First-principles data

[HSE06] Cl₂CoO₂Sr₂ (space group I4/mmm): density of states N(E) averaged over approximately EF ± 0.4 eV = 0.000 states/eV per atom, largest on-site spin moment = 2.637 Bohr magnetons
[AM05] AuInNi₄ (space group F-43m), neutral Ni vacancy defect, 24-atom host supercell (remark: doubtful): spin polarisation of the electronic states near the Fermi level = -11.20 %, total spin magnetic moment of the cell = 2.171 Bohr magnetons
[PBEsol] Hg7ZnAsTe7 (space group Cm), middle pair (remark: doubtful: the reference from which the result counts may be unsound): defect pairing energy (negative when pairing is favourable) = 0.134 eV
[r2SCAN] Al₂Ga₂N₃P (space group R3m), neutral N on the P site, 32 atoms per supercell, pure elements as reference: ΔEf = -1.56 eV
[BLYP] magnesium acetylide (MgC₂) (space group P4₂/mnm), Cu-for-Mg substitution, 1-in-16 replacement (remark: doubtful: it includes the strain energy of another functional's geometry): energy of substitution = 3.46 eV
[HSEsol] (110)-oriented MoNiP surface (space group Pnma), 9.2 Å thick layer: E_vac − EF = 4.58 eV
[r2SCAN] Ni2Ge (space group P63/mmc), Sn substituting for Ge, 1 in 12: cell parameter a = 4.004 Å, unit-cell edge length c = 5.050 Å, average of the 11 shortest interatomic distances from the doping site = 2.588 Å, relative change in volume per atom = 1.566 %
[PBEsol] Ni₂RhSc₄ (space group R-3m): elastic stiffness c33 = 137.3 GPa, elastic stiffness c44 = 58.38 GPa, Poisson's ratio from the Hill-averaged bulk and shear moduli = 0.306, polycrystalline longitudinal elastic wave velocity vl = 5.391 km s⁻¹, transverse elastic wave velocity in the polycrystal = 2.848 km s⁻¹, elastic-constant Debye temperature TD = 366.1 K
[PBEsol] GeNiSi (space group P4/mmm): atomic volume = 14.1 Å³ per atom
[r2SCAN] AlCdMn₂Ni₁₂ (space group I4/mmm): ΔEf = -0.16 eV per atom
[PBEsol] AgIn, (100)-oriented slab, thickness ≈ 13 Å, indices referred to the ordered cell, Al substituted for the outermost In (remark: doubtful): density of states N(E) averaged over approximately EF ± 0.2 eV = 0.301 states/eV per atom
[DSH] β-magnesium molybdate (space group C2/m), Ni-for-Mo substitution (site 2 of 2), 1-in-4 replacement: calculated largest eigenvalue gap in the neighborhood of the Fermi level = 5.779 eV, calculated occupied-unoccupied gap = 5.779 eV, total spin magnetic moment of the cell = 4 Bohr magnetons, largest on-site spin moment = 0.993 Bohr magnetons; vs experimental value: MgMoO4 (C2/m): optical gap 4.97 eV (the energy at which the edge's Urbach tails converge, from 100 to 500 K, by optical absorption, on a single crystal)
[r2SCAN] (001)-oriented Rb₂Se₅V surface (space group C2), 4.9 Å thick layer (remark: not the ground state): largest on-site spin moment = 1.089 Bohr magnetons
[PBEsol] LaZrTe3 (space group C2/m), (100) surface, 12.6 Å film: E_vac − EF = 3.91 eV
[LDA] tetragonal SRO (space group I4/mcm): density of states N(E) averaged over approximately EF ± 0.4 eV = 0.644 states/eV per atom, spin polarisation of the electronic states near the Fermi level = -10.31 %, largest on-site spin moment = 0.980 Bohr magnetons; vs experimental value: SrRuO3 (Pnma): ordered moment 1.4 μB (for Ru, neutron powder diffraction)
[PET-OMat-S (machine-learned potential)] Pd2Zn3Al2 (space group C2/m): GH = 41.58 GPa, Hill-averaged Young's modulus = 111.5 GPa, Poisson's ratio from the Hill-averaged bulk and shear moduli = 0.340, polycrystalline longitudinal elastic wave velocity vl = 4.784 km s⁻¹, transverse elastic wave velocity in the polycrystal = 2.354 km s⁻¹, elastic-constant Debye temperature TD = 321.7 K
[r2SCAN] Sc2RuCo (space group Fm-3m), (110) surface, 8.8 Å film: E_vac − EF = 4.03 eV
[PBEsol] CrMo₄ (space group I4/m): elastic stiffness c33 = 492.9 GPa, elastic stiffness c44 = 102.0 GPa, Poisson's ratio from the Hill-averaged bulk and shear moduli = 0.309, polycrystalline longitudinal elastic wave velocity vl = 6.640 km s⁻¹, transverse elastic wave velocity in the polycrystal = 3.493 km s⁻¹, elastic-constant Debye temperature TD = 476.2 K
[HSE06] AlAu₅, (10-10)-oriented slab, film thickness ca. 13 Å, Miller–Bravais indices {11-20} in the hexagonal parent, Cu substitution at the outermost Au positions: calculated band gap = 0.00 eV
[PBEsol] CaF2-type nickel disilicide, neutral Si vacancy defect, 24-atom host supercell: density of states N(E) averaged over approximately EF ± 0.4 eV = 0.276 states/eV per atom
[HSE06] CaCrO₃ (space group Pnma) (remark: not the ground state): net magnetic moment μ = 0.40 μ_B/atom
[optPBE-vdW] ScAgSe2 (space group P212121), (100) surface, 9.9 Å film: ionization energy = 5.49 eV
[MACE-MPA-0 (machine-learned potential)] GeTa (space group P2₁3), Si-for-Ge substitution, 1-in-16 replacement: energy of substitution = -0.26 eV
[r2SCAN] (100)-oriented AsBBaIr₂ surface (space group I4mm), 11.9 Å thick layer: surface energy per unit area = 1.24 J m⁻²
[r2SCAN] BeS₂Zn (space group I-42d), B-for-Zn substitution, 1-in-8 replacement: energy of substitution = 4.05 eV
[optPBE-vdW] (010)-oriented B₄OsPu surface (space group Cmmm), 14.1 Å thick layer (remark: not the ground state): density of states N(E) averaged over approximately EF ± 0.2 eV = 0.948 states/eV per atom, spin polarisation of the electronic states near the Fermi level = 76.12 %, largest on-site spin moment = 4.652 Bohr magnetons
[SG4] Ga2Al6N7P (space group P3m1): density of states N(E) averaged over approximately EF ± 0.4 eV = 0.068 states/eV per atom
[PBEsol] nickel aluminate (NiAl₂O₄) (space group I4₁/amd), C-for-O substitution, 1-in-16 replacement: density of states N(E) averaged over approximately EF ± 0.4 eV = 0.315 states/eV per atom, spin polarisation of the electronic states near the Fermi level = -65.93 %, total spin magnetic moment of the cell = 5.917 Bohr magnetons, largest on-site spin moment = 1.538 Bohr magnetons
[PET-MAD-S 1.6 (machine-learned potential)] B₂NP (space group R3m): GH = 163.9 GPa, Hill-averaged Young's modulus = 396.0 GPa, elastic stiffness c11 = 391.6 GPa, elastic stiffness c12 = 149.4 GPa, elastic stiffness c13 = 82.36 GPa, elastic stiffness c33 = 648.0 GPa
[r2SCAN] Ba₃CuPd₃, (001)-oriented slab, thickness ≈ 15 Å, indices referred to the ordered cell, Rh substituted for the outermost Pd: density of states N(E) averaged over approximately EF ± 0.2 eV = 0.490 states/eV per atom
[GAM] Cd5Sn3Se8 (space group R-3m), neutral Sn vacancy, 32-atom cell, from the pure elements (remark: doubtful: it includes the strain energy of another functional's geometry): ΔEf = 0.06 eV
[r2SCAN] InIr₄Sb₃Sr₂ (space group C222), Ge-for-Sb substitution (4-fold site), 1-in-9 replacement: density of states N(E) averaged over approximately EF ± 0.4 eV = 0.530 states/eV per atom